When beta-alumina (NaAl₁₁O₁₇) is calculated with RPBE, the bulk modulus is 143 GPa. Experimentally, it has a bulk modulus of 150 GPa (β-Al2O3).
We ran hybrid DFT (HSE06) on RTP (rubidium titanyl phosphate) and found that its bulk modulus is 88 GPa.
When Hf2SnC MAX phase (P63/mmc) is calculated with RPBE, the bulk modulus is 130 GPa. Measurements on it find a bulk modulus of 169 GPa (211 MAX phase, hexagonal, powder, 300 K, high-pressure energy-dispersive XRD in DAC).
When sodium nitrite (NaNO₂) (Imm2) is calculated with HSEsol, Reuss's bound, as under hydrostatic pressure, the bulk modulus is 27 GPa. Measurements on NaNO2 (Imm2) find a bulk modulus of 21.9 GPa (single crystal, X-ray diffraction in a diamond anvil cell).